Nb₂FeIr₂CoAl₂ in P4̄m2 was studied in HSE06, where its net spin moment equals 0.62 μB per atom. Within WC, FePt2Ni in P4/mmm (-1.5% biaxial strain in the (001) plane) is found to have an electronic density of states near the Fermi level (within about 0.2 eV) of 0.853 states/eV per atom, a mean Fermi velocity ⟨vF⟩ of 3.313 10⁵ m/s, a spin polarization near EF of -54.88 % and a largest atomic spin magnetic moment of 3.202 Bohr magnetons. URuGa in P6̄2m (uniaxial strain ε = +2.25% along [0001]) was studied in PBEsol, where its average transverse strain equals -1.045 %. Within MACE-MPA-0+D3(BJ) (machine-learned potential), Ba₂Pd₂SeS₃ in Ima2 is found to have a compression modulus of 46 GPa. CsBrF₆ in R3̄m (uniaxially strained by +3% along [0001], zero transverse strain) was studied in HSE06, where its calculated direct band gap equals 5.319 eV, its energy relative to the unstrained structure equals 0.015 meV atom⁻¹ and its longitudinal stress in uniaxial tension (+) or compression (−) equals 0.418 GPa. Within HSE06, Ti₄HfSiN₂ in P6̄m2 is found to have a calculated VBM–CBM gap of 0.00 eV. Mg₂Pb₃Se₄Te in Imm2 was studied in MACE-MPA-0 (machine-learned potential) (remark: without LO-TO splitting), where its highest optical phonon frequency at Γ equals 243 cm^-1. Ti₂Co₅NiAl₄ in I4/mmm (uniaxial strain ε = +0.5% along [001]) was studied in OFR2, where its calculated VBM–CBM gap equals 0.00 eV. PtNi3Al4 in Im-3m was studied in HSE06, where its calculated VBM–CBM gap equals 0.00 eV. Within PBEsol, CaHfN₂ in I4₁/amd is found to have an elastic modulus C44 of 44.41 GPa, a Poisson's ratio from the Hill-averaged bulk and shear moduli of 0.288, an isotropic aggregate VP of 6.085 km s⁻¹, a polycrystalline transverse sound velocity of 3.320 km s⁻¹ and a Debye temperature from elastic constants of 473.5 K. As measured, PtCo (P4/mmm) has a volume of 13.34 Å³/atom (diffraction). Within PBEsol, fct PtCo (remark: not the ground state) is found to have a mean atomic volume of 12.8 Å³/atom. Within LAK, Ta₂W₅ in C2/m (+3% equibiaxial strain in (001)) is found to have an electronic density of states near the Fermi level (within about 0.2 eV) of 0.386 states/eV per atom. TiAl₂ in I4₁/amd was studied in vdW-DF2, where its electronic density of states near the Fermi level (within about 0.4 eV) equals 0.461 states/eV per atom. Within r2SCAN, Ba₃Cd₄Ge₂ in C2/m is found to have an electronic density of states near the Fermi level (within about 0.2 eV) of 0.482 states/eV per atom. Na₆GeSO₈ in I4₁/amd was studied in MACE-MPA-0 (machine-learned potential), where its mean atomic volume equals 15.3 Å³/atom. WNi₄Al in F4̄3m (fixed WMn₄Al cell) was studied in r2SCAN (remark: doubtful), where its compression modulus equals 192 GPa. CuInSbS₄ in Imma was studied in r²SCAN+D4, where its electronic density of states near the Fermi level (within about 0.4 eV) equals 0.277 states/eV per atom. Within HSE06, LuFeSi in P4/nmm (remark: doubtful: a missing or small moment may come from starting with too little spin, or none) is found to have a ΔHf of -0.28 eV per atom. Within TM, Li₃MoO₃Br₃ in R3 is found to have a calculated VBM–CBM gap of 2.32 eV. Within HSE06+D3(BJ), GaSiTe3 in C2/m is found to have a calculated VBM–CBM gap of 0.73 eV. Measurements on unstrained As (amorphous) find a band gap of 1.18 eV (300 K). gray As (uniaxial strain ε = -1% along [11̄00]) was studied in rVV10, where its calculated VBM–CBM gap equals 0.00 eV. Within EAM (force field), PtCuAl₆ in P4/mmm (pressure: 3 GPa) is found to have a mean atomic volume of 14.9 Å³/atom. ZnInGaSnN4 in Aem2 (Cm order with 100% unlike pairs) was studied in LDA, where its calculated VBM–CBM gap equals 0.20 eV. Within LDA, SiCl₄ in I4̄3m (pressure: 1.5 GPa) is found to have a strong optical absorption onset E_onset at 10 μm⁻¹ of 6.033 eV, a reflectance at 589 nm of 7.850 %, a refractive index at a wavelength of 589 nm of 1.778, an extinction coefficient at 589 nm of 0.000, a refractive index at a wavelength of 193 nm of 2.376 and an extinction coefficient at 193 nm of 0.286.